DFT results

| Crystal | Space group | Functional | Remark | Theoretical bandgap energy [eV] | experiment |
|---|---|---|---|---|---|
| AuBO₃ | R3̄, rhombohedral | HSE06 | - | 2.20 | - |
| VReO₆ | C2, monoclinic | HSE06 | - | 3.02 | - |
| bismuth selenide bromide (BiSeBr) | Pnma, orthorhombic | HSE06 | - | 2.20 | optical gap = 1.54 eV (light polarised E perpendicular to c) |
| GaTi₄VO₁₂ | Cmm2, orthorhombic | HSE06 | - | 2.56 | - |
| NdBeON | P63mc | r²SCAN | 4f levels left out | 2.81 | - |
| Cs2NaTbCl6 | Fm-3m | HSE06 | 4f levels left out | 6.55 | Cs2NaTbCl6 (Fm-3m): optical gap = 5.08 eV (nanostructure, UV-vis absorption) |
| palladium phosphide sulfide (PdPS) | C2/c, monoclinic | HSE06 | - | 1.85 | PdPS (Pbcn): optical gap = 1.38 eV (single crystal, 298 K, optical transmission) |
| tetragonal copper manganese arsenide | - | r²SCAN | - | 0.00 | - |
| NaHSeO4 | P21/c | r²SCAN | - | 4.53 | - |
| TaRhTe₂ | P3m1, trigonal | HSE06 | - | 0.78 | - |
| CaMg₂Bi₂ | P3̄m1, trigonal | HSE06 | - | 1.12 | - |
| Sb₃O₄Cl | P2/c, monoclinic | r²SCAN | - | 3.22 | - |
| Th₂TlC₂Te₂ | P2₁/c, monoclinic | HSE06 | - | 0.00 | - |
| Ca(N3)2 | Fddd | HSE06 | - | 4.76 | - |
| M'-type gadolinium orthotantalate | - | r²SCAN | - | 4.50 | - |
| Na5Sr2Sb3 | I4/mmm | DD-r²SCANH with spin-orbit coupling | - | 1.69 | - |
| sylvanite (AgAuTe₄) | - | r²SCAN+rVV10 | - | 0.00 | band gap = 0 eV (metallic, no gap) |
| Na₁₆W₅Mo₃O₃₂ | P222, orthorhombic | r²SCAN | - | 4.75 | - |
| Na₃ErCl₆ | P2₁/c, monoclinic | r²SCAN+rVV10 | 4f levels left out | 6.03 | - |
| PbBi₂O₆ | P3̄1m, trigonal | DD-r²SCANH with spin-orbit coupling | - | 1.67 | optical gap = 1.92 eV (PbSb2O6 type, diffuse reflectance) |
| WSeBr | R3m, rhombohedral | HSE06 | - | 1.49 | - |
| AuRhF₆ | R3̄, rhombohedral | r²SCAN | - | 0.51 | - |
| AgZn2InS4 | I-4 | r²SCAN+rVV10 | - | 1.43 | Ag0.5In0.5ZnS2 (alloy): optical gap = 1.95 eV (solid solution of ZnS and AgInS2) |
| Na₃InV₂O₈ | C2/m, monoclinic | HSE06 | - | 4.89 | - |
| La₃Nb₂N₆ | I4/mmm, tetragonal | LDA | - | 0.00 | - |
| CdCl2-type cadmium dibromide | - | r²SCAN+rVV10 | - | 3.39 | band gap = 4.5 eV |
| ZrTc2Sb | Fm-3m | r²SCAN | - | 0.00 | - |
| ordered AgTe₀.₅S₁.₅ | Cc, monoclinic | HSE06 | - | 2.27 | - |
| rubidium tetrafluoroaluminate (RbAlF₄) | P4/mbm, tetragonal | HSE06 | - | 9.53 | - |
| LaCu₄Al | Cmmm, orthorhombic | r²SCAN | - | 0.00 | - |
| Ca₃AlP₃ | Pnma, orthorhombic | HSE06 | - | 1.54 | - |
| CsIn(SeO₃)₂ | R3̄m, rhombohedral | HSE06 | - | 5.10 | - |